Computed values

| Compound | Symmetry | Case | Functional | Remark | Result | measured |
|---|---|---|---|---|---|---|
| La2Ni3ZnSi4 | P-4m2 | neutral Si vacancy (site 3 of 3), 30-atom cell | BEEF-vdW | - | density of electronic states g(E) within roughly 0.4 eV on either side of the Fermi level 0.516 states/eV per atom | - |
| Fr2RbSb | P63/mmc, hexagonal | Sb-site Bi, 1 in 8 | DFT-PBEsol | - | density of electronic states g(E) within roughly 0.4 eV on either side of the Fermi level 0.690 states/eV per atom | - |
| Zr2TaGe6 (001) | C222, orthorhombic | 20.8 Å film | HISS | - | calculated VBM–CBM gap 0.00 eV | - |
| CrPO5 | - | P-site S in a sheet, 1 in 4 | HSE12s | doubtful: differences from other cells or methods may come from unequal k-meshes, smearings or other settings | calculated widest DOS gap near the Fermi level E_F 2.955 eV; calculated E_LUMO − E_HOMO 0.000 eV; highest spin moment of any atom 1.438 Bohr magnetons | - |
| Ba2CdAsBi (110) | Cmc21, orthorhombic | 4.6 Å film | DFT-PBEsol | - | surface formation energy 0.52 J/m^2 | - |
| MgAuCu2 | P4/mmm, tetragonal | neutral interstitial N, 32-atom cell, from the pure elements | DFT-PBEsol | - | ΔE_f 0.68 eV | - |
| MgCu2In | - | (110) slab, about 11 Å thick, with Zn for the outermost Cu | DFT-HSE06 | doubtful | density of electronic states g(E) within roughly 0.2 eV on either side of the Fermi level 0.254 states/eV per atom | - |
| PtGeTe | Pca21, orthorhombic | - | PET-MAD-S 1.6 (machine-learned potential) | without LO-TO splitting | highest-frequency Γ mode without LO–TO splitting 225 cm-1 | - |
| MoIr3O8 | R-3, rhombohedral | - | DFT-r2SCAN | - | lattice constant a 6.953 Å; c 8.522 Å | - |
| BaPtGa (001) | P213, cubic | 6.8 Å film | PET-OMat-S (machine-learned potential) | - | surface formation energy 0.64 J/m^2 | - |
| ZrGeO4 | C2/c, monoclinic | Zr-site Mn, 1 in 4 | DFT-HSE06 | - | calculated widest DOS gap near the Fermi level E_F 2.172 eV; calculated E_LUMO − E_HOMO 2.172 eV; M_tot per cell 3 Bohr magnetons; highest spin moment of any atom 3.174 Bohr magnetons | - |
| hexagonal GaTe | - | Ga-site Bi, 1 in 16 | r²SCAN+D3(BJ) | - | density of electronic states g(E) within roughly 0.4 eV on either side of the Fermi level 0.033 states/eV per atom | - |
| PdPt3Au2Zn2 | I4mm | - | DFT-HSE06 | doubtful: it includes the strain energy of another functional's geometry | formation energy per atom -0.40 eV per atom | - |
| Sc3PtC | Imma, orthorhombic | neutral Pt on the Sc site (15-fold site), 30-atom cell | DFT-HSE06 | - | density of electronic states g(E) within roughly 0.4 eV on either side of the Fermi level 0.471 states/eV per atom | - |
| PbTi3O7 | P21/m, monoclinic | Pb-site Sb, 1 in 4 | AM05 | doubtful: it includes the strain energy of another functional's geometry | ΔE_sub 0.95 eV | - |
| orthorhombic Sb2Se3 | Pnma, orthorhombic | - | PET-OMat-S+D3(BJ) (machine-learned potential) | - | cell volume per atom 26.4 Å^3/atom | volume 27.09 Å³/atom (diffraction) |
| ordered In0.8Ga0.2P0.4As0.6 | C2, monoclinic | - | r²SCAN+D3(BJ)-ATM | - | harmonic average of the effective mass of holes over crystal directions 0.114 mₑ | - |
| KThCuS3 | Cmcm | neutral S vacancy (6-fold site), 36-atom cell, from the pure elements | SevenNet-0+D3(BJ) (machine-learned potential) | - | ΔE_f 3.11 eV | - |
| YSc4CuS8 | R3m, rhombohedral | - | SCAN+rVV10 | - | calculated widest DOS gap near the Fermi level E_F 1.260 eV; calculated E_LUMO − E_HOMO 1.260 eV | - |
| CoPt (101) | I41/amd, tetragonal | 10.0 Å film | DFT-PBEsol | - | average nearest-neighbor distance 2.576 Å; slab thickness between the outermost nuclei 9.019 Å; minimum interatomic distance 2.537 Å | - |
| Sn7Ge4Si | P3m1 | neutral Ge vacancy (site 2 of 4), 36-atom cell | MGGAC | - | density of electronic states g(E) within roughly 0.4 eV on either side of the Fermi level 0.179 states/eV per atom | - |
| monoclinic GdNbO4 | - | O-site F (3-fold site), 1 in 16 | PBEsol+SOC | doubtful | M_tot per cell 26.82 Bohr magnetons; highest spin moment of any atom 6.711 Bohr magnetons; magnitude of the largest atomic orbital magnetic moment 0.065 Bohr magnetons | - |
| CoNi4Cu3 (11-20) | P3m1, trigonal | 4.9 Å film | DFT-PBEsol | - | density of electronic states g(E) within roughly 0.2 eV on either side of the Fermi level 1.317 states/eV per atom; electron spin polarization in an energy window around E_F -74.81 %; highest spin moment of any atom 1.908 Bohr magnetons | - |
| Ga4AlN3P2 (100) | C2, monoclinic | 3.8 Å film | HISS | - | calculated smallest valence-to-conduction band gap at the same k-point 0.578 eV | - |